According to rSCAN, a two-dimensional structure of PbSiAs2 (remark: doubtful) has an ionisation energy of 4.1 eV.

At the LDA+U level, CrMo3O12 (Pm, No. 6) shows a harmonic mean of the directional hole effective masses of 1.614 m₀.

According to rev-vdW-DF2, orthorhombic germanium monosulfide (+3% biaxial strain in the (100) plane, other dimensions held) has a strain energy Es of 10.97 meV per atom and a mean in-plane stress σ∥ (positive = tensile) of 2.617 GPa.

At the r2SCAN level, copper indium oxide (CuInO2) (P6_3/mmc, No. 194) shows a V/N of 14 Å3/atom. Measurements on CuInO2 (R-3m) find a volume of 13.60 Å³/atom (diffraction).

According to PBEsol, YLu2ScO6 (R3, No. 146) (-0.5% biaxial strain in the (11-20) plane) has a strain energy Es of 0.648 meV per atom and a mean in-plane stress σ∥ (positive = tensile) of -1.221 GPa.

At the GW (G0W0 from PBE) level, 1T-hafnium diselenide (+0.8% uniaxial strain along [11-20]) shows a computed Eg (direct) of 2.071 eV. In experiments on unstrained HfSe2 (1T, P-3m1), the smallest direct gap is 2.02 eV (reflectivity).

At the TPSS level, K2Sr8Si3S5 (Fmm2, No. 42) shows a computed energy gap of 0.0 eV.

At the PBEsol level, W2MoO9 (Cmmm, No. 65) (+1.5% biaxial strain in the (001) plane) shows a V/N of 15 Å3/atom.

According to rigid-ion Morse (force field), cuprite cuprous oxide (+4.5% biaxial strain in the (001) plane, other dimensions held) has a lowest Γ-point phonon frequency excluding acoustic modes (imaginary reported as negative) of 65.91 cm-1.

At the PET-OMAD-S (machine-learned potential) level, ordered Ta0.25Nb0.75P (Pm, No. 6) shows a V/N of 16 Å3/atom.

According to LDA, ScTa2Fe (P4/mmm, No. 123) has an electronic DOS in a window of about ±0.2 eV centered on the Fermi energy of 1.046 states/eV per atom, an average electron speed at the Fermi level of 2.822 10⁵ m/s, a spin polarisation in the vicinity of the Fermi level of 1.11 % and a largest atomic spin magnetic moment of 0.571 μ_B.

At the PBEsol level, BaSrFeBiO6 (F-43m) (at 8 GPa) (remark: not the ground state; doubtful) shows an electronic DOS in a window of about ±0.2 eV centered on the Fermi energy of 0.235 states/eV per atom and a spin polarisation in the vicinity of the Fermi level of -82.58 %.